Task: estimate the r²SCAN result for triclinic GeNb2O5 (No. 2) (no spin).
Answer: atomic volume 15 Å3/atom

Q: What does r²SCAN give for orthorhombic InBiO3 (No. 62)?
A: The atomic volume is 14 Å3/atom.
Experiment gives InBiO3 (Pnma) a volume of 13.99 Å³/atom (diffraction).

Q: What does r²SCAN give for orthorhombic PtZn3O5 (No. 31) (no spin)?
A: The atomic volume is 11 Å3/atom.

Task: estimate the r2SCAN+U result for monoclinic NiLu2O5 (No. 12).
Answer: atomic volume 12 Å3/atom

Task: estimate the r2SCAN+rVV10 result for rhombohedral AlCdSbSe (No. 160).
Answer: atomic volume 29 Å3/atom

Q: What does r2SCAN+U+rVV10 give for triclinic BaFe2O3(OH)2·9H2O (No. 2)?
A: The atomic volume is 9 Å3/atom.

Q: What does r²SCAN give for triclinic RbSc3In3NO2F20 (No. 2)?
A: The atomic volume is 15 Å3/atom.

Task: estimate the r²SCAN result for monoclinic Ni5Sc3La2 (No. 11).
Answer: atomic volume 18 Å3/atom

Q: What does r2SCAN+U give for BiFe2SbO6 (Cmc21)?
A: The atomic volume is 14 Å3/atom.

Q: What does r2SCAN+rVV10 give for hexagonal Ta4TiSe5S3 (No. 186)?
A: The atomic volume is 20 Å3/atom.

Q: What does r²SCAN give for rhombohedral Y2Ba3P4 (No. 148)?
A: The atomic volume is 34 Å3/atom.

Q: What does r²SCAN give for hexagonal Nb2TaC3 (No. 194) (no spin)?
A: The atomic volume is 11 Å3/atom.